formula  symmetry  theory  magnetic moment per atom [μ_B/atom]  observed
bismuth scandium neptunium oxide BiScNpO$_6$  P-31c  r2SCAN meta-GGA  0.11  -
manganese platinum hafnium oxide MnPtHfO$_6$  P4$_2$nm  r2SCAN+U  0.00  -
Na3InCr2O6  C2/m  r2SCAN+U  0.50  -
NiH2P2O6·6H2O  P21/c  r2SCAN+U+rVV10  0.07  -
Fe$_3$Co intermetallic  Pmma  r2SCAN meta-GGA  2.46  Fe0.75Co0.25 (alloy, Im-3m): saturation moment per atom = 2.45 μB (magnetization)
europium copper phosphide EuCu$_6$P$_2$  P4/mmm  r2SCAN meta-GGA  0.75  -
BaGdCuFeO$_5$  P4mm  r2SCAN+U  0.00  -
NpO(PO$_4$)  Pnma  r2SCAN meta-GGA  0.00  -